When Cd4S3Te in P3m1 is calculated with PBEsol, the volume is 27.0 Å^3/atom. We ran rigid-ion Morse (force field) on tetragonal LiScZn$_{2}$O$_{4}$ in P4/mmm and found that its highest Γ-point phonon frequency of the simulation cell is 803.2 cm⁻¹. We ran SevenNet-0 (machine-learned potential) on LaVO3 in Pnma (+1% biaxial strain in the (001) plane) and found that its volume is 12.8 Å^3/atom. Experiment gives unstrained LaVO3 (Pnma) a volume of 12.08 Å³/atom (diffraction). When cubic silicon nitride (-1.5% biaxial strain in the (001) plane) is calculated with PBEsol, the theoretical E$_{g}$ is 3.24 eV. Experiment gives unstrained Si3N4 (cubic spinel, Fd-3m) a band gap of 4.8 eV (powder, soft X-ray absorption and emission spectroscopy).